{"formula": "Ti6Al3CN2", "sg": "Cm", "xc": "MACE-MPA-0 (machine-learned potential)", "atomic volume [Å3/atom]": 13.4}
{"formula": "Ag5Al", "sg": "P4/mmm", "xc": "LDA", "atomic volume [Å3/atom]": 15.8}
{"formula": "MgRh2Si", "sg": "Fm-3m", "xc": "PET-OMAD-S (machine-learned potential)", "atomic volume [Å3/atom]": 13.1}
{"formula": "PdPtSn2S8", "sg": "P-1", "case": "+3.6% biaxial strain in the (100) plane", "xc": "rev-vdW-DF2", "atomic volume [Å3/atom]": 21.8}
{"formula": "SnGeSe4", "sg": "C2/m", "case": "-1.5% biaxial strain in the (100) plane", "xc": "rVV10", "atomic volume [Å3/atom]": 25.2}
{"formula": "VAu3", "sg": "Pm-3m", "xc": "r²SCAN", "atomic volume [Å3/atom]": 17.1}
{"formula": "K3SbSe3", "sg": "R3m", "xc": "r²SCAN", "atomic volume [Å3/atom]": 33.8, "experimental value": "K3SbSe3 (P213): volume 33.51 Å³/atom (diffraction)"}
{"formula": "Zn2SbTe", "sg": "Amm2", "xc": "HSE06", "atomic volume [Å3/atom]": 24.1}
{"formula": "Pb4S2SeTe", "sg": "R3m", "xc": "MACE-MPA-0 (machine-learned potential)", "atomic volume [Å3/atom]": 29.9}
{"formula": "NaAg2BiBr4Cl2", "sg": "P1", "xc": "PBEsol", "atomic volume [Å3/atom]": 27.9}
{"formula": "Zr2SnN", "sg": "R3m", "xc": "r²SCAN", "atomic volume [Å3/atom]": 17.3}
{"formula": "CsRbLi4AsP", "sg": "Pmm2", "xc": "LDA", "atomic volume [Å3/atom]": 23.4}
{"formula": "half-Heusler TiIrAs", "xc": "LDA", "atomic volume [Å3/atom]": 16.5}
{"formula": "KAgF6", "sg": "R-3m", "case": "at 6 GPa", "xc": "LDA", "atomic volume [Å3/atom]": 11.8}
{"formula": "Mo4WRu", "sg": "P4/mmm", "xc": "PBEsol", "atomic volume [Å3/atom]": 15.1}
{"formula": "ordered Sn0.5Ge2.5C", "sg": "Cmm2", "case": "at 8 GPa", "xc": "PBEsol", "atomic volume [Å3/atom]": 16.5}
{"formula": "AlIn2Te2S2", "sg": "Cm", "xc": "HSE06", "atomic volume [Å3/atom]": 25.4}
{"formula": "FeB-type TiSi", "sg": "Pnma", "case": "+1% biaxial strain in the (001) plane", "xc": "optB86b-vdW", "atomic volume [Å3/atom]": 15.0}
{"formula": "Cs2La2SSe3", "sg": "P3m1", "xc": "SevenNet-0+D3(BJ) (machine-learned potential)", "atomic volume [Å3/atom]": 34.6}
{"formula": "ordered AlP0.75Sb0.25", "sg": "Pmm2", "xc": "r²SCAN", "atomic volume [Å3/atom]": 22.5}
{"formula": "Nb2Ta", "sg": "C2/m", "case": "+0.5% uniaxial strain along [100]", "xc": "r²SCAN", "atomic volume [Å3/atom]": 18.0}
{"formula": "Cu5PdSn2", "sg": "I4/mmm", "xc": "PET-OMAD-S (machine-learned potential)", "atomic volume [Å3/atom]": 14.2}
{"formula": "Sc3SeTe2", "sg": "Immm", "xc": "HSE06", "atomic volume [Å3/atom]": 23.6}
{"formula": "InGa3PAs3", "sg": "Amm2", "xc": "PBEsol", "atomic volume [Å3/atom]": 23.3}
{"formula": "Nb3Ir", "sg": "Pm-3n", "xc": "SCAN+rVV10", "atomic volume [Å3/atom]": 16.7, "experimental value": "volume 16.92 Å³/atom (diffraction)"}
{"formula": "Sc3PtIn2", "sg": "P4/mmm", "xc": "HSE06", "atomic volume [Å3/atom]": 21.0}
{"formula": "LaCuSnS3", "sg": "P2_1/m", "case": "-2% biaxial strain in the (001) plane", "xc": "vdW-DF-cx", "atomic volume [Å3/atom]": 22.3}
{"formula": "SiGe", "sg": "P-6m2", "case": "-0.5% biaxial strain in the (0001) plane", "xc": "LDA", "atomic volume [Å3/atom]": 20.7}
{"formula": "β-NaS", "xc": "PBEsol", "atomic volume [Å3/atom]": 21.6, "experimental value": "NaS (R-3m): volume 26.23 Å³/atom (diffraction)"}
{"formula": "AgAuCdGeTe4", "sg": "I-4", "xc": "GAM", "atomic volume [Å3/atom]": 35.2}
{"formula": "NbSnS2Se2", "sg": "P-6m2", "case": "at 0.5 GPa", "xc": "HSE06+D3(BJ)", "atomic volume [Å3/atom]": 20.4}
{"formula": "VTi2Se4Te2", "sg": "C2/m", "xc": "r2SCAN+rVV10", "atomic volume [Å3/atom]": 23.4}